Calculated properties

crystal; symmetry; functional; result; experiment
IrAlSi; F-43m; r²SCAN, from the optical spectrum; free-carrier plasma energy 7.52 eV; -
BPS4; I222; optB86b-vdW; atomic volume 21.5 Å³/atom; volume = 22.15 Å³/atom (diffraction)
CaZnAl2 intermetallic; Cmcm, #63; r2SCAN meta-GGA; magnetic moment per atom 0.00 μB/atom; -
vanadium beryllium carbide VBe4C3; P63/mmc, #194; time-dependent LDA; main peak position of the TDDFT energy-loss function 24.0 eV; -